When B4Ta3 (Immm) is measured, the volume is 10.30 Å³/atom (diffraction). r2SCAN+rVV10+SOC gives B4Ta3 (Immm) a volume of 10.2 Å³/atom.
r2SCAN+rVV10 predicts that Mo4STe7 (P3m1) has a volume of 24.6 Å³/atom.
LDA predicts that Ga2InSbTe6 (Cm) has a volume of 29.5 Å³/atom.
PET-MAD-S 1.6 (machine-learned potential) predicts that AsBaIn (P3m1) has a volume of 32.7 Å³/atom.
PET-OMat-S+D3(BJ) (machine-learned potential) predicts that AuLaSe2 (Pnnm) (-3% biaxial strain in the (010) plane) has a volume of 26.9 Å³/atom.
PBEsol predicts that CuIrSc2 (Fm-3m) has a volume of 16.4 Å³/atom.
PBEsol predicts that Cd4Se2SnTe3 (R3m) has a volume of 25.7 Å³/atom.
r2SCAN+rVV10 predicts that ordered CrSe0.25S1.75 (Cm) has a volume of 16.7 Å³/atom.
HSE06+D3(BJ) gives SSb4Se3Te2 (R3m) a volume of 26.5 Å³/atom.
Stillinger-Weber (force field) predicts that Cd2ZnSe3 (I-4m2) (at 6 GPa) has a volume of 23.7 Å³/atom.
PBEsol gives AuCuIn2Se4 (I-4) a volume of 25.5 Å³/atom.
optB88-vdW predicts that As3GePSnZn2 (P1) has a volume of 24.4 Å³/atom.
r2SCAN+D3(BJ) predicts that ISY (R-3m) has a volume of 31.2 Å³/atom.
PBEsol predicts that GeHfSe4 (I41/a) (+1.2% uniaxial strain along [100]) has a volume of 22.4 Å³/atom.
PBEsol gives LiAgIn2SeS3 (P1) a volume of 23.9 Å³/atom.
LDA gives IrN2PtSr2 (Pmmm) a volume of 17.9 Å³/atom.